First-principles data

DFT-LDA run on NbMoSe4 [P-6m2], +1.5% biaxial strain in the (0001) plane finished: DOS within ~0.2 eV of E_F = 0.486 states/eV per atom
HSE06@PBE run on ordered MoS0.5Se1.5, sheet (remark: doubtful) finished: electron affinity = 3.28 eV
PET-OMat-S+D3(BJ) (machine-learned potential) run on AlB7N8 [P-6m2] finished: mean atomic volume = 10.2 Å^3/atom
DFT-LDA run on rock-salt ZrN [Fm-3m] finished: DOS within ~0.2 eV of E_F = 0.314 states/eV per atom, mean magnitude of the group velocity on the Fermi surface = 10.72 10⁵ m/s, isotropic shear modulus μ (Hill approximation) = 170.7 GPa, VRH Young's modulus = 427.6 GPa, stiffness matrix element C11 = 629.1 GPa, stiffness matrix element C12 = 117.4 GPa; vs experimental value: shear modulus = 153 GPa (rock salt, average shear modulus), Young's modulus = 392 GPa (polycrystal, sound velocity), C11 = 471 GPa (rock salt), C12 = 88 GPa (rock salt)
PET-MAD-S 1.6 (machine-learned potential) run on ordered NaMg0.5Zn0.5As [P-4m2], +1% biaxial strain in the (001) plane (remark: without LO-TO splitting) finished: highest-frequency Γ mode without LO–TO splitting = 309 cm-1
PET-MAD-S 1.6 (machine-learned potential) run on YHf2Zr [Pmm2] finished: lowest ω_opt(Γ) (< 0 if imaginary) = 74.84 cm-1
PBE+D3(BJ) run on GaP [F-43m], on the lattice of InP finished: bulk modulus = 20 GPa; vs experimental value: unstrained GaP (zincblende, F-43m): bulk modulus = 88.7 GPa
revTPSS run on inverse perovskite Ba3PbO [Pm-3m] finished: mean atomic volume = 32.7 Å^3/atom; vs experimental value: volume = 32.54 Å³/atom (diffraction)